Calculated properties

Al2Y (No. 139) | revTPSS | volume 20.7 Å³/atom
BaRuAs (P4/nmm), -2% biaxial strain in the (001) plane | r²SCAN | volume 28.5 Å³/atom
VRhSb (No. 216), at 2.5 gigapascals | PBEsol | volume 17.7 Å³/atom
La2InSn (P4/mmm) | PBEsol | volume 29.1 Å³/atom
Ca4Cu4SbAs3 (I4mm) | HSE06 | volume 20.6 Å³/atom
In2Ga2AsP3 (No. 160), at 1 gigapascals | WC | volume 23.7 Å³/atom
double perovskite Ba2ScNbO6 | r2SCAN+D3(BJ)-ATM | volume 13.9 Å³/atom
Cs2RbCdF6 (No. 12) | N12 | volume 21.4 Å³/atom
Ta2WRh (No. 225) | rMS-RPBEl | volume 16.2 Å³/atom
Ta7NbMo4 (No. 139) | PBEsol | volume 16.8 Å³/atom
Ti3Mo3IrAl (R3) | LDA | volume 14.8 Å³/atom
MgCd3 (I4/mmm) | HSE06 | volume 21.8 Å³/atom [measured: MgCd3 (P63/mmc): volume 21.22 Å³/atom (diffraction)]